Computed values

PtSr$_2$N$_2$ (I4/mmm, no. 139) (temperature: 1200) was studied in PET-OMat, by classical dynamics, where its mean linear thermal expansion from 300 K to 1200 K in dynamics under a universal potential equals 18.8 10⁻⁶/K.
A (001) slab of strontium indium sulfide (SrIn$_2$S$_4$) (Imma, no. 74) was studied in DFT-r2SCAN (remark: may be polar), where its surface energy equals 0.6 J/m2.
Within r²SCAN+rVV10, Ti$_7$Zr$_5$O$_{24}$ (Pc, no. 7) is found to have a magnetic moment of 0.0 μB/atom.
MnBaPF (P4/nmm, no. 129) was studied in DFT-HSE06, where its calculated band gap equals 1.9 eV.
Within DFT-r2SCAN, the (101) surface of NdCoGaH (P4/nmm) is found to have a surface energy of 1.2 J/m2.
potassium metatitanate (K$_2$TiO$_3$) (Pnma, no. 62) was studied in r²SCAN+rVV10, where its density equals 2.69 g/cm³, its energy above competing phases equals 117 meV/atom and its cohesive energy equals 5.13 eV/atom. As measured, K2TiO3 (Cmcm) has a density of 3.1 g/cm³.
Sb3AsTe6 (P21/m) was studied in DFT-r2SCAN, where its density equals 5.67 g/cm³, its energy above competing phases equals 31 meV/atom and its cohesive energy equals 2.48 eV/atom.
Ho3GeSi4 (P-62c) was studied in DFT-r2SCAN (remark: 4f levels left out), where its calculated band gap equals 0.0 eV.
Sr$_3$As$_4$ (Fdd2, no. 43) was studied in r²SCAN+rVV10, where its volume equals 28 Å³/atom. Experimentally, it has a volume of 28.30 Å³/atom (diffraction).
Within r²SCAN+rVV10, a (21-30) slab of B8 magnesium telluride is found to have a surface energy of 0.6 J/m2.
ZnC$_6$O$_3$NH$_{14}$Cl (P-1, no. 2) was studied in r²SCAN+rVV10, where its volume equals 9 Å³/atom. When it is measured, the volume is 8.90 Å³/atom (150 K, diffraction).
Within DFT-r2SCAN, Ni$_2$La$_3$Si$_2$N$_3$ (I4/mmm, no. 139) is found to have a volume of 16 Å³/atom.
A (11-1) slab of PdMnO$_4$ (P2$_1$/c, no. 14) was studied in the study of adsorption in HSE06+D4 (starting from r²SCAN's structures), where its adsorption energy of NH3 by HSE06+D4 equals -2.27 eV.
Within DFT-HSE06, Ca2Ge (Pnma) is found to have a calculated least direct gap of 0.71 eV and a calculated band gap with spin-orbit coupling of 0.70 eV.
Within DFT-r2SCAN, sillimanite (Al$_2$SiO$_5$) is found to have a magnetic moment of 0.0 μB/atom.
A (01-11) slab of Hf$_5$CeSr$_{24}$O$_{36}$ (P-3, no. 147) was studied in DFT-r2SCAN, where its surface energy equals 1.0 J/m2.
A (121) slab of ordered ZnTe$_{0.8}$Se$_{0.2}$ (I-4, no. 82) was studied in r²SCAN+rVV10, where its surface energy equals 0.6 J/m2.
Within DFT-HSE06, Th$_4$PtTe$_4$ (P4/mcc, no. 124) is found to have a calculated band gap of 0.0 eV.
An interstitial chlorine atom ($\mathrm{Cl_{i}}$) in ordered PbZr$_{0.5}$Ti$_{0.5}$O$_3$ (P4mm, no. 99) was studied in DFT-r2SCAN (remark: with one O atom pushed out of its site, with the framework broken), where its binding energy of one added Cl atom equals -2.61 eV.
RhMn$_3$N antiperovskite was studied in DFT-r2SCAN, where its magnetic moment equals 0.0 μB/atom.
Within DFT-r2SCAN, tetragonal Li1 Se2 Sm1 (I41/amd) is found to have an electronic permittivity by r2SCAN of 6.47.
Within DFT-r2SCAN, a (11-20) slab of NiWP (P-62m, no. 189) (spin-paired calculation) is found to have a surface energy of 1.9 J/m2.
Within DFT-r2SCAN, TaFeGe (Pnma) is found to have a magnetic moment of 0.0 μB/atom.
Within DFT-r2SCAN, a (001) slab of VS$_2$H (P2$_1$/m, no. 11) is found to have a surface energy of 0.1 J/m2.